compound  symmetry  system  experimental value  theory  remark  result
tetragonal GeSi₅N₈  I4̄  -  -  r2SCAN  doubtful  hole effective mass mh* harmonically averaged over directions 1.408 m_0
orthorhombic CsGdZnSe₃  Cmcm  -  -  PBE+U  -  enthalpy of formation -1.65 eV per atom
monoclinic titanium(IV) oxide (TiO₂)  C2/c  -  TiO2 (phase not stated): density = 4.24 g/cm³ (given as specific gravity)  PBE  -  density ρ 1.786 g/cm3; average distance from each atom to its closest neighbor 1.820 angstrom; unit-cell parameter a 10.29 angstrom; cell length b 5.944 angstrom; unit-cell parameter c 10.29 angstrom; β angle of the conventional unit cell 109.5 °
orthorhombic HfNb₃O₈  Pmm2  -  -  r2SCAN  doubtful: it includes the strain energy of another functional's geometry  enthalpy of formation -2.91 eV per atom
monoclinic YGaAlN₃  Cm  -1.5% uniaxial strain parallel to [100]  -  PBE  without LO-TO splitting  top zone-centre optical mode 706 1/cm
Hf₃ZrSe₈  -  two-dimensional structure, uniaxial Δa/a0 = +3%, with a the shortest lattice vector  -  r2SCAN  -  electron affinity (EA) 5.01 eV
rhombohedral SnGeSe₂  R3̄m  +2.4% isotropic strain within the (0001) plane  -  PBE  -  average volume per atom 25.8 Å3/atom
tetragonal SnCuO₂  P4mm  -  -  LDA  doubtful: it relaxed to a cell whose proportions differ from the given one's by over 8%  average volume per atom 13.6 Å3/atom
monoclinic NbSnS₄  C2/m  -  -  rev-vdW-DF2  -  enthalpy of formation -0.79 eV per atom
NbS2  -  sheet  -  r2SCAN  -  work function φ 5.43 eV
Cr₄S₃OBr₄  -  two-dimensional structure, both in-plane lattice constants changed by +0.5%  -  PBEsol  doubtful  electron affinity (EA) 5.29 eV
tetragonal scandium orthotantalate (ScTaO₄)  I4̄m2  +1.5% uniaxial strain parallel to [100]  -  HSE06  -  calculated minimum direct band gap 4.428 eV
rhombohedral ScAl₃O₆  R3̄  -  -  PBEsol  -  calculated minimum direct band gap 5.246 eV
GdGa2AlO6  R3  -  -  PBEsol  doubtful  hole effective mass mh* harmonically averaged over directions 2.802 m_0
rhombohedral Mg₃ZnO₄  R3̄m  -3% isotropic strain within the (0001) plane  -  SevenNet-0+D3(BJ) (machine-learned potential)  -  E_strained − E_unstrained 19.15 meV per atom; direction-averaged in-plane stress σip (positive for tension) -11.61 GPa
Ti2HfCN2  P3m1  -  -  PBEsol  -  average DOS within approximately ±0.2 eV of the Fermi level 0.353 states/eV per atom
tetragonal RbPbI₂Br  P4/mmm  -  -  PET-OMAD-S (machine-learned potential)  -  average volume per atom 45.6 Å3/atom
GeSiO4  Cmmm  +1.5% shear strain between [001] and [010]  -  PBE  -  lowest q = 0 optical phonon frequency ν_opt (minus sign if imaginary) 184.9 1/cm; mean clamped-ion dielectric constant 3.942; long-wavelength refractive index n∞ averaged over polarisation directions 1.986
tetragonal Mn₅Co₃Pt₂  P4/mmm  -  -  MACE-MPA-0 (machine-learned potential)  -  shear modulus (VRH average) 81.22 GPa; E_VRH 212.4 GPa; elastic stiffness coefficient c11 249.7 GPa; elastic stiffness coefficient c12 123.3 GPa; elastic stiffness coefficient c13 168.9 GPa; elastic stiffness coefficient c33 245.8 GPa
wurtzite BP  P63mc  -  BP (F-43m): shear modulus = 136 GPa, Young's modulus = 362 GPa (polycrystal, nanoindentation)  PBE  -  hole effective mass mh* harmonically averaged over directions 0.363 m_0; shear modulus (VRH average) 163.0 GPa; E_VRH 366.4 GPa; elastic stiffness coefficient c11 402.9 GPa; elastic stiffness coefficient c12 56.79 GPa
hexagonal tungstia  P6/mmm  -  WO3 (hexagonal, P6/mmm): optical gap = 3.17 eV (nanostructure, hydrothermal nanosheet film grown with 20% ethanol, UV-Vis Tauc plot)  PBE  -  calculated band gap 0.62 eV
rhombohedral Al₂PAs  R3m  -2.4% isotropic strain within the (0001) plane  -  PBEsol  -  static dielectric constant ε0 10.8
monoclinic YScAl₂O₆  P2₁/c  -  -  revTPSS  -  calculated band gap 3.34 eV
cubic BiAlO₃  -  Pm-3m starting model  -  HSE06@PBE  -  calculated band gap 3.02 eV